## Ca3Ni7SiGe (R-3m), R-3m order with 0% unlike pairs
HISS results
theoretical band gap Eg: 0.00 eV

## AgPd2Sn4 (R-3m), on the lattice of AgCu2Sn4
r2SCAN results
theoretical band gap Eg: 0.00 eV

## CsLiFeS2 (Cmme), UUD spin structure
TASK results
magnetization M: 0.27 Bohr magnetons per atom

## H2Zn2O3 (P-3m1)
QSGW results
theoretical band gap Eg: 4.99 eV

## CrRhPtPd (P4mm), under biaxial strain of -1.5% in the (100) plane
PBEsol results
magnetization M: 0.00 Bohr magnetons per atom

## KHgBr3 (Pm-3m)
LDA results
electronic DOS in a window of about ±0.2 eV centered on the Fermi energy: 0.165 states/eV per atom
modulus of rigidity (Hill average): 9.84 GPa
isotropic Young's modulus in the Voigt–Reuss–Hill (VRH) scheme: 26.89 GPa
elastic constant C11: 57.25 GPa
elastic constant C12: 21.67 GPa
elastic constant C44: 6.47 GPa

## Pd5Au (P4/mmm)
revTPSS results
electronic DOS in a window of about ±0.2 eV centered on the Fermi energy: 1.706 states/eV per atom

## NiPtAgCuAl4 (Pmm2)
MS2 results
electronic DOS in a window of about ±0.2 eV centered on the Fermi energy: 0.270 states/eV per atom

## SrCuMnGe2 (I-4m2), +3% strain applied along the [001] axis
TM results
remark: doubtful: the cell isn't fully relaxed
V/N: 18.8 Å^3/atom

## MnNi6In (P4/mmm)
SevenNet-l3i5 (machine-learned potential) results
V/N: 11.9 Å^3/atom

## C3H3BrN2O3 (P2_1/m), under biaxial strain of -0.5% in the (001) plane
r2SCAN+D3(BJ) results
electron band mass: 4.29 m₀

## B4N3P (Amm2)
PET-OMAD-S (machine-learned potential) results
wavenumber of the lowest-lying optical phonon at the Brillouin zone centre (negative if imaginary): 285.3 1/cm

## RuPt (P4/mmm)
LDA (VWN) results
electronic DOS in a window of about ±0.2 eV centered on the Fermi energy: 1.383 states/eV per atom
mean Fermi velocity ⟨vF⟩: 4.718 10⁵ m/s

## NbCu7 (Fm-3m)
SCAN results
electronic DOS in a window of about ±0.2 eV centered on the Fermi energy: 0.442 states/eV per atom
spin polarisation near the Fermi level: 36.35 %
maximum local spin moment: 1.050 μ_B

## BaZrTiO5 (C2/c)
r2SCAN results
mean distance d_avg of the 4 nearest atoms from the Ti site: 1.830 Å

## SnGe2C3Si2 (P1), under biaxial strain of -1.2% in the (001) plane
HSE06 results
theoretical min. direct gap: 0.660 eV
E(ε) − E(0): 3.677 meV per atom
mean in-plane stress σ∥ (positive = tensile): -3.478 GPa

## ordered Sn0.25Si0.75O2 (Immm), -0.75% strain applied along the [100] axis
HSE06@PBE results
theoretical min. direct gap: 5.788 eV

## Co5Fe3 (Cmmm)
HSE06 results
magnetization M: 2.33 Bohr magnetons per atom

## PbSe (R3m)
r2SCAN results
V/N: 35.6 Å^3/atom
experimental value: PbSe (Fm-3m): volume = 28.45 Å³/atom (120 K, diffraction)

## hexagonal LiIO3, +2% strain applied along the [0001] axis
r2SCAN results
hole effective mass mh* harmonically averaged over directions: 8.201 m₀

## Ta6WMo5 (Immm)
PBEsol results
formation energy: -0.17 eV per atom

## DyCoAl2 (Cmcm)
PBEsol results
V/N: 16.9 Å^3/atom

## NbMoCr2N2 (P4mm)
r2SCAN results
formation energy: -0.54 eV per atom

## MgCu2SnTe4 (I-42m)
PBEsol results
remark: doubtful: the gap is so narrow that the bands may be crossed or inverted
theoretical band gap Eg: 0.08 eV